{"compound": "Ag1 Cr1 Hf1 S4 (001) surface", "space_group": "Imma, no. 74", "method": "DFT-r2SCAN", "specific surface energy [J/m²]": 0.62}
{"compound": "SrBi2", "space_group": "P21/m", "system": "(001) surface", "method": "DFT-r2SCAN", "specific surface energy [J/m²]": 0.41}
{"compound": "zincite (zinc(II) oxide)", "method": "the study of doping limits (r²SCAN, against HSE06's band edges)", "upper limit of the Fermi level under n-type doping, measured down from the CBM [eV]": -1.87, "p-type Fermi level limit above E_v [eV]": 0.03, "lower of the n-type and p-type doping limits [eV]": -1.87}
{"compound": "Ca1 P2 Sn2", "space_group": "P63/mmc, no. 194", "system": "Mg in an interstitial position", "method": "the study of a defect in DD-RSH-CAM (with r²SCAN+rVV10's lattice and size correction)", "DD-RSH-CAM donor ionization energy [eV]": 0.70, "acceptor charge transition level (CTL) of the defect above E_V in DD-RSH-CAM [eV]": 0.35, "deepest defect level from the nearest band edge (DD-RSH-CAM) [eV]": 0.35}
{"compound": "Mo1 N1 Zr1", "space_group": "P4/nmm, no. 129", "method": "r²SCAN+rVV10", "formation enthalpy [eV/atom]": -1.33}
{"compound": "GeF2 (germanium difluoride)", "space_group": "P212121, no. 19", "method": "DFT-HSE06", "calculated band gap [eV]": 5.24}
{"compound": "sillenite Bi12CoO20", "method": "DFT-r2SCAN", "cell volume per atom [Å3/atom]": 16.0}
{"compound": "Ce2Ni2Zn", "space_group": "Immm", "system": "(001) surface", "method": "DFT-r2SCAN", "specific surface energy [J/m²]": 1.12}
{"compound": "M-type GdTaO4", "space_group": "C2/c", "method": "DFT-HSE06", "remark": "the magnetic order is undecided", "net magnetization [Bohr magnetons per atom]": 0.00, "expt.": "saturation moment per atom = 1.147 μB (powder, saturating magnetisation at 2 K and 9 T)"}
{"compound": "L10 FeNi", "space_group": "P4/mmm", "system": "(101) surface", "method": "RPBE", "ΔE_ads(COOH) at the RPBE level [eV]": -0.77, "ΔE_ads(HCOO) at the RPBE level [eV]": -1.25, "E_ads(COOH) − E_ads(HCOO) (RPBE) [eV]": 0.48}
{"compound": "N3 Sc1 Y2 (10-12) surface", "space_group": "P-3m1, no. 164", "method": "r²SCAN+rVV10", "specific surface energy [J/m²]": 1.33}
{"compound": "Be8 Mg7 P32 Si16 Tc1", "space_group": "P1, no. 1", "method": "DFT-r2SCAN", "net magnetization [Bohr magnetons per atom]": 0.00}